Calculated properties

crystal; symmetry; case; expt.; method; result
Ba2AgScO4 (barium silver scandium oxide); P4/mmm, no. 123; -; -; HSE06 hybrid DFT; "calculated least direct gap 3.31 eV; calculated band gap with spin-orbit coupling 3.12 eV"
MnTiO3 (manganese titanate); R3c, no. 161; -; MnTiO3 (R-3): formation enthalpy -1359 kJ/mol (298 K, Kubaschewski's thermochemical tables); r2SCAN+U; formation energy -2.80 eV/atom
intermetallic Li2Mg2Cu; R-3m, no. 166; -; -; DFT-LDA; formation energy -0.08 eV/atom
intermetallic Mn14FeCo; P4/mmm, no. 123; neutral cobalt-site vacancy; -; r2SCAN meta-GGA; change of the net moment by a vacancy -1.01 μB
intermetallic Co13Au2; P-1, no. 2; -; -; r2SCAN meta-GGA; energy of the cheapest swap of two unlike atoms -0.11 eV
SnO (tin monoxide); Cmce, no. 64; -; SnO (P4/nmm): smallest direct gap 2.5 eV; HSE06 hybrid DFT; calculated least direct gap 2.40 eV
CN3Ti4(01-18); R-3m, no. 166; -; -; RPBE; adsorption energy of CO by RPBE -0.51 eV
BaAl2Si2 (barium aluminum silicide); Pnma, no. 62; (101) surface plane; -; r2SCAN meta-GGA; surface energy 0.86 J/m2